rhombohedral Sr₂PI in R-3m | DFT-PBEsol | crystal density: 4.135 g cm⁻³ | mean NN distance: 3.117 Å | a-axis length: 4.470 Å | lattice parameter c: 23.18 Å | average distance from the Sr site to its 3 nearest neighbors: 2.993 Å
δ-TiCu in P4/mmm | DFT-PBEsol | crystal density: 6.757 g cm⁻³ | mean NN distance: 2.685 Å | a-axis length: 2.685 Å | lattice parameter c: 3.797 Å | average distance from the Cu site to its 12 nearest neighbors: 2.685 Å [experiment: a = 3.14, c = 2.856 Å (diffraction); TiCu (amorphous): density 6.25 g/cm³]
monoclinic Ba₂Mg₄Bi₃As in Cm | DFT-PBEsol | crystal density: 5.657 g cm⁻³ | mean NN distance: 2.948 Å | a-axis length: 18.06 Å | lattice parameter b: 4.759 Å | lattice parameter c: 8.233 Å | interaxial angle β in the conventional cell: 117.0 degrees
trigonal Al₃N₂As in P3m1 | DFT-PBEsol | crystal density: 3.762 g cm⁻³ | mean NN distance: 1.987 Å | a-axis length: 3.273 Å | lattice parameter c: 8.750 Å | mean first-shell distance ⟨R⟩ for the Al site: 1.948 Å
SrI2 in Fm-3m | DFT-PBEsol | crystal density: 4.580 g cm⁻³ | mean NN distance: 3.426 Å | a-axis length: 7.911 Å | average distance from the I site to its 4 nearest neighbors: 3.426 Å [experiment: SrI2 (Pbca): density 4549 kg/m³ (298 K)]
PtAuCu6 in Fm-3m | DFT-PBEsol | crystal density: 12.78 g cm⁻³ | mean NN distance: 2.609 Å | a-axis length: 7.379 Å | mean interatomic distance between gold and its 12 nearest neighbouring atoms: 2.609 Å | mean interatomic distance between platinum and its 12 nearest neighbouring atoms: 2.609 Å
hexagonal HfGa₂ in P6/mmm | DFT-PBEsol (remark: doubtful: the k-mesh, or the interpolation on it, may be too coarse) | crystal density: 10.50 g cm⁻³ | mean NN distance: 2.594 Å | a-axis length: 4.202 Å | lattice parameter c: 3.289 Å | average distance from the Ga site to its 3 nearest neighbors: 2.426 Å
cubic YCd in Pm-3m | DFT-PBEsol | crystal density: 6.651 g cm⁻³ | mean NN distance: 3.196 Å | a-axis length: 3.691 Å | average distance from the Cd site to its 8 nearest neighbors: 3.196 Å [experiment: a = 3.719 Å (diffraction)]
rock-salt PbTe, biaxial ε_∥ = +0.5%, (001) plane | DFT-PBEsol | crystal density: 8.232 g cm⁻³ | mean NN distance: 3.221 Å | shortest center-to-vertex distance in the Te coordination polyhedron: 3.221 Å | maximum first-shell Te–neighbour separation r_max: 3.238 Å | ε_zz (z normal to the (001) plane): -0.038 % [experiment: unstrained PbTe (altaite, Fm-3m): density 8.16 g/cm³ (293 K)]
RbO3F in R3m | DFT-PBEsol | crystal density: 2.621 g cm⁻³ | mean NN distance: 1.870 Å | a-axis length: 5.463 Å | lattice parameter c: 11.21 Å | average distance from the F site to its 3 nearest neighbors: 2.325 Å
rhombohedral ZrMoGe₂ in R-3m | DFT-PBEsol | crystal density: 7.691 g cm⁻³ | mean NN distance: 2.585 Å | a-axis length: 3.710 Å | lattice parameter c: 18.06 Å | average distance from the Mo site to its 6 nearest neighbors: 2.550 Å
tetragonal K₂BrF in P4/mmm | DFT-PBEsol | crystal density: 2.547 g cm⁻³ | mean NN distance: 3.067 Å | mean interatomic distance between fluorine and its 6 nearest neighbouring atoms: 3.068 Å | mean interatomic distance between bromine and its 6 nearest neighbouring atoms: 3.068 Å
tetragonal LaAgPb₂ in P4/nmm | DFT-PBEsol | crystal density: 10.29 g cm⁻³ | mean NN distance: 3.131 Å | a-axis length: 4.674 Å | lattice parameter c: 9.769 Å | mean first-shell distance ⟨R⟩ for the Pb site: 3.262 Å
tetragonal ordered In₀.₅Ga₀.₅N in P-4m2 | DFT-PBEsol | crystal density: 6.627 g cm⁻³ | mean NN distance: 2.014 Å | a-axis length: 3.337 Å | lattice parameter c: 4.784 Å | average distance from the N site to its 4 nearest neighbors: 2.056 Å
LuCuS2 in P3m1 | DFT-PBEsol | crystal density: 6.691 g cm⁻³ | mean NN distance: 2.362 Å | a-axis length: 3.803 Å | lattice parameter c: 5.997 Å | average distance from the Lu site to its 6 nearest neighbors: 2.666 Å
CsI in Fm-3m | DFT-PBEsol | crystal density: 3.860 g cm⁻³ | mean NN distance: 3.823 Å | a-axis length: 7.646 Å | average distance from the I site to its 6 nearest neighbors: 3.823 Å [experiment: a = 7.66 Å (β, rock-salt); CsI (cubic, Pm-3m): density 4.51 g/cm³ (298 K)]